Computed values

Crystal; Space group; Case; Method; Remark; Result; measured
orthorhombic Fr₂Cd₂BrCl₅; Amm2, #38; -; r2SCAN+rVV10; -; m_h* (harmonic average over directions) 1.164 mₑ; -
orthorhombic NiIr₃Co₄; C222, #21; -; PET-OMat-S (machine-learned potential); -; average volume per atom 12.2 Å³/atom; -
SrN6; Fddd; -; HSE; -; average volume per atom 15.2 Å³/atom; -
orthorhombic CsAlH₂; Cmcm, #63; -; WC; -; ΔH_f -0.31 eV per atom; -
orthorhombic BaSrO₂; Pmma, #51; 1/1 superlattice; PET-OMAD-S (machine-learned potential); -; average volume per atom 18.5 Å³/atom; -
tetragonal Au₄Cu₃; I4/mmm, #139; -; GGA-PBEsol; -; average volume per atom 14.6 Å³/atom; -
trigonal MgAu₂ZnAl; P3m1, #156; -; PET-MAD-S 1.6 (machine-learned potential); -; bulk elastic modulus 94 GPa; -
trigonal CdZn₃Se₄; P3m1, #156; lattice fixed to that of CdZn₃S₄; HSE; -; calculated energy gap 2.37 eV; CdZn3Se4 (alloy, F-43m): band gap 2.46 eV (film, 15 K, photoluminescence)
trigonal Sc₂N; P3̄m1, #164; -; HSE; without LO-TO splitting; ω_max(Γ) 452 cm-1; -
wurtzite cadmium oxide; -; -; LDA; -; frequency of the lowest Γ-point optical mode (negative values denote imaginary frequencies) 54.18 cm-1; -
tetragonal Cs₂TiBr₅I; I4mm, #107; +1% (110) biaxial strain; GGA-PBEsol; -; frequency of the lowest Γ-point optical mode (negative values denote imaginary frequencies) 25.86 cm-1; -
triclinic MgGa₂Se₃Te; P1, #1; +1.5% uniaxial deformation along [010]; r²SCAN; -; "lattice parameter along the a axis 5.824 angstrom; lattice parameter b 6.035 angstrom; lattice parameter c 6.803 angstrom; density 4.553 g cm⁻³; ⟨d_NN⟩ 2.478 angstrom; shortest Se–X distance (X in the first shell) 2.425 angstrom"; -
tetragonal CsK₃Te₂; P4̄m2, #115; -; PET-MAD-S 1.6 (machine-learned potential); -; average volume per atom 49.0 Å³/atom; -
rhombohedral La₄Mg₃Ga; R3̄m, #166; -; HSE; -; frequency of the lowest Γ-point optical mode (negative values denote imaginary frequencies) 63.48 cm-1; -
trigonal In₂Al₄P₃As₃; P3m1, #156; -1% (0001) biaxial strain; HSE; -; average volume per atom 23.1 Å³/atom; -
CaYPt2; P4/mmm; -; r²SCAN; -; frequency of the lowest Γ-point optical mode (negative values denote imaginary frequencies) 71.26 cm-1; -
orthorhombic mercury selenide; Pnma, #62; -1.5% (100) biaxial strain; PET-OMAD-S+D3(BJ) (machine-learned potential); doubtful: it relaxed to a cell whose proportions differ from the given one's by over 8%; frequency of the lowest Γ-point optical mode (negative values denote imaginary frequencies) 19.03 cm-1; -
monoclinic In₅Ga; C2/m, #12; -; r²SCAN; -; "mean density of states in a window of roughly ±0.2 eV centred on E_F 0.388 states/eV per atom; polarization-averaged intraband plasma energy 9.737 eV; direction-averaged ρλ 8.145 10⁻¹⁶ Ω m²"; -
trigonal YLa; P3̄m1, #164; -; r2SCAN+SOC; doubtful; "mean density of states in a window of roughly ±0.2 eV centred on E_F 1.808 states/eV per atom; average v_F 2.015 10⁵ m/s"; -
triclinic CsTlAg₂Br₃Cl; P1, #1; -; HSE; -; calculated energy gap 3.87 eV; -
tetragonal SrRh₄P₃; P4/mmm, #123; -; PET-MAD-S 1.6 (machine-learned potential); -; average volume per atom 16.8 Å³/atom; -
tetragonal Cd₃Hg₂S₅; I4̄m2, #119; -; HSE; -; average volume per atom 25.7 Å³/atom; -
rhombohedral BeCd₂ZnS₄; R3m, #160; +2.4% uniaxial deformation along [112̄0], cell otherwise fixed; HSE; -; calculated minimum direct energy gap 2.568 eV; -
monoclinic PTaO₄; Cm, #8; -; vdW-DF-cx; doubtful: it includes the strain energy of another functional's geometry; ΔH_f -2.19 eV per atom; -